In the lab, ScB2 (P6/mmm) at ambient pressure shows a volume of 10.08 Å³/atom (diffraction). We ran DFT (r2SCAN) on AlB2-type ScB2 (at 12 GPa) and found that its atomic volume is 9.5 A^3/atom.

When TiPdSi2 (P21/m, no. 11) (-0.8% biaxial strain in the (100) plane) is calculated with DFT (PBE), the atomic volume is 15.1 A^3/atom.

We ran PET-OMAD-S (machine-learned potential) on ordered Ge0.1875Si0.8125 (Cm, no. 8) and found that its atomic volume is 20.5 A^3/atom.

In experiments on unstrained KTaO3 (Pm-3m), the volume is 12.69 Å³/atom (298 K, diffraction). When cubic KTaO3 (-2.4% biaxial strain in the (001) plane) is calculated with SCAN, the atomic volume is 12.2 A^3/atom.

When CaBaHf2O6 (Amm2, no. 38) is calculated with DFT (PBEsol), the atomic volume is 13.7 A^3/atom.

When CoNiAs2 (P-3m1, no. 164) is calculated with PET-MAD-S 1.6 (machine-learned potential), the atomic volume is 13.7 A^3/atom.

Experimentally, MgY (Pm-3m) has a volume of 27.65 Å³/atom (diffraction). When CsCl-type MgY is calculated with WC, the atomic volume is 26.6 A^3/atom.

We ran PET-OMat-S (machine-learned potential) on MnNi2 (I4/mmm) and found that its atomic volume is 11.7 A^3/atom.

We ran DFT (PBEsol) on Sn3SSe2 (P-3m1, no. 164) (at 4.5 GPa) and found that its atomic volume is 23.6 A^3/atom.

We ran DFT (PBE) on ordered Ga0.5Al0.5P (R3m, no. 160) (-3% uniaxial strain along [1-100]) and found that its atomic volume is 20.5 A^3/atom.

When Y2Sc3N5 (R-3m, no. 166) (-1.5% biaxial strain in the (10-10) plane) is calculated with DFT (PBEsol), the atomic volume is 12.1 A^3/atom.

We ran PBE+D3(BJ) on TiSnS4 (P2/m, no. 10) and found that its atomic volume is 20.5 A^3/atom.

We ran DFT (PBE) on ordered Sc0.5Al0.5N (P3m1, no. 156) and found that its atomic volume is 12.5 A^3/atom.

We ran MACE-MPA-0 (machine-learned potential) on MgCu5O6 (P3m1, no. 156) and found that its atomic volume is 11.7 A^3/atom.

We ran rev-vdW-DF2 on NbWTe4 (P-6m2) (-0.5% uniaxial strain along [1-100]) and found that its atomic volume is 25.9 A^3/atom.

When Ga6N3P2As (P3m1, no. 156) is calculated with DFT (r2SCAN), the atomic volume is 16.0 A^3/atom.

When TaMo3Se8 (P-6m2) (-0.8% biaxial strain in the (0001) plane) is calculated with GFN1-xTB (tight binding), the atomic volume is 19.5 A^3/atom.

In the lab, Sn (Fd-3m) shows a volume of 34.19 Å³/atom (diffraction). When alpha-Sn (Fd-3m) is calculated with GFN1-xTB (tight binding), the atomic volume is 34.4 A^3/atom.

In the lab, unstrained Ge (Fd-3m) shows a volume of 22.64 Å³/atom (298 K, diffraction). When Ge-IV (+1.5% biaxial strain in the (110) plane) is calculated with DFT (PBEsol), the atomic volume is 21.4 A^3/atom.

When Nb2CN (R-3m, no. 166) is calculated with DFT (r2SCAN), the atomic volume is 11.1 A^3/atom.

When Li2PdSb (F-43m) is calculated with SCAN, the atomic volume is 15.6 A^3/atom.

We ran EAM (force field) on Ag2CuAl2 (Immm, no. 71) (+0.5% biaxial strain in the (001) plane) (remark: doubtful: it relaxed to a cell whose proportions differ from the given one's by over 8%) and found that its atomic volume is 16.0 A^3/atom.

When MgTaNbO6 (P-421m, no. 113) (+3% biaxial strain in the (100) plane) is calculated with DFT (PBEsol), the atomic volume is 11.7 A^3/atom.

Measurements on Cu2NiSn (Fm-3m) find a volume of 13.26 Å³/atom (diffraction). We ran WC on Cu2NiSn (F-43m, no. 216) and found that its atomic volume is 13.4 A^3/atom.

When wurtzite AlP (P63mc, no. 186) is calculated with DFT (PBE), the atomic volume is 20.9 A^3/atom.

Experimentally, Au (Fm-3m) has a volume of 16.96 Å³/atom (diffraction). When face-centered cubic Au is calculated with DFT (PBE), the atomic volume is 17.9 A^3/atom.

When AgSbO3 (Fd-3m) is measured, the volume is 13.44 Å³/atom (298 K, diffraction). When ilmenite-type AgSbO3 is calculated with DFT (LDA) (remark: doubtful: it relaxed to a cell whose proportions differ from the given one's by over 8%), the atomic volume is 13.2 A^3/atom.

We ran DFT (PBE) on hexagonal BaZrSe3 (P63/mmc) and found that its atomic volume is 29.2 A^3/atom.

We ran DFT (PBEsol) on PbSnSeTe (R3m) (at 1 GPa) and found that its atomic volume is 29.1 A^3/atom.

We ran DFT (LDA) on SbAlO3 (R3m, no. 160) and found that its atomic volume is 10.9 A^3/atom.

When In2PN (R3m) is calculated with DFT (PBEsol), the atomic volume is 20.2 A^3/atom.

When ordered Ge0.875Si0.125 (P3m1, no. 156) (+1% biaxial strain in the (0001) plane) is calculated with PET-MAD-S 1.6 (machine-learned potential), the atomic volume is 22.9 A^3/atom.